stannite Cu2CdSiTe4 [I-42m]; DFT (LDA); computed E_gap 0.31 eV
Ta6PdPt [Pm-3, No. 200], -1.6% uniaxial strain along [111]; DFT-PBEsol; computed E_gap 0.00 eV
La2ScInO6 [P2_1/c, No. 14]; DFT-r2SCAN; computed E_gap 4.33 eV
Pb5Sn2Te7 [Immm, No. 71], Immm order with 43% unlike pairs; DFT-HSE06; computed E_gap 0.77 eV
TiNbRu2Co2 [Imm2, No. 44], +1.5% biaxial strain in the (010) plane; DFT-PBEsol; computed E_gap 0.00 eV
Zn2GaAl [C2/m], +2.4% biaxial strain in the (001) plane; DFT-HSE06; computed E_gap 0.00 eV
RbLaO2 [R-3m, No. 166]; optB88-vdW; computed E_gap 3.37 eV
HfZrTi6Mn4 [I4/mmm, No. 139], at 15 GPa; DFT-PBEsol; computed E_gap 0.00 eV
Cu2HgSiS2Se2 [Fmm2, No. 42]; DFT-HSE06; computed E_gap 1.38 eV
Cl [Pbca, No. 61], at 2 GPa; r2SCAN+rVV10; computed E_gap 2.05 eV
HgZn3S2Se2 [R3m], +2% biaxial strain in the (0001) plane; LMBJ; computed E_gap 1.44 eV
C5H3Cl2HgI2Bi [C2/c]; HSE06+D3(BJ); computed E_gap 2.34 eV
TiPt2Al5 [P2/m, No. 10]; HSE12s; computed E_gap 0.00 eV
InSb, +0.8% biaxial strain in the (110) plane; DFT-HSE06; computed E_gap 0.23 eV [measured: unstrained InSb (sphalerite, F-43m): band gap = 0.18 eV (at Γ)]
Ga2In5As2Sb5 [R3m, No. 160], at 1 GPa; MS-B86bl; computed E_gap 0.00 eV
lead barysilite (Pb3Si2O7); DFT-HSE06; computed E_gap 3.51 eV
Ca2ZnSeO6 [R3, No. 146], on the lattice of Ca2ZnWO6; mTASK; computed E_gap 2.26 eV
Sc2RuAu [Fm-3m, No. 225], on the lattice of Sc2RuPd; OFR2; computed E_gap 0.00 eV
HfSnTe4 [P-3m1, No. 164], at 2 GPa; HSE06+D3(BJ); computed E_gap 0.00 eV
Rb2TiBr4I2 [C2/m, No. 12]; DFT-r2SCAN; computed E_gap 1.44 eV
gamma-InSe [R3m, No. 160]; rev-vdW-DF2; computed E_gap 0.15 eV [measured: band gap = 1.29 eV (γ)]
Pb3S2Te [P6_3mc, No. 186]; ωB97X; computed E_gap 5.31 eV
Y2Zr2O7 pyrochlore; DFT-HSE06; computed E_gap 4.48 eV
KLaO2 [P6_3/mmc, No. 194], on the lattice of KYO2; GW (G0W0@PBE); computed E_gap 4.82 eV
BiSbO2Se [Cmmm, No. 65], -1.5% biaxial strain in the (001) plane; optB86b-vdW; computed E_gap 0.00 eV
C16H48Ge4Ga2P2 [P-1, No. 2]; SOGGA; computed E_gap 3.96 eV
Be3Hg3SeTe5 [P3m1], -1% uniaxial strain along [0001]; DFT-HSE06; computed E_gap 0.49 eV
2Ha-TaSe2, -2% uniaxial strain along [11-20]; HSE06+D3(BJ); computed E_gap 0.00 eV [measured: unstrained TaSe2 (2H, P63/mmc): band gap = 0 eV (a metal, no gap)]
Cs2Ba2AsSb [P4mm]; DFT (LDA); computed E_gap 0.92 eV
Ti3Pt [Pm-3n], +2.25% shear strain between [110] and [001]; DFT-PBEsol; computed E_gap 0.00 eV [measured: unstrained Ti3Pt (Pm-3n): band gap = 0 eV (a metal, no gap)]
TaNbMn2Ni4 [P4/mmm, No. 123]; DFT-r2SCAN; computed E_gap 0.00 eV
InS [Pnnm, No. 58], +1% uniaxial strain along [001]; DFT-HSE06; computed E_gap 2.55 eV [measured: unstrained InS (orthorhombic, Pnnm): band gap = 1.9 eV]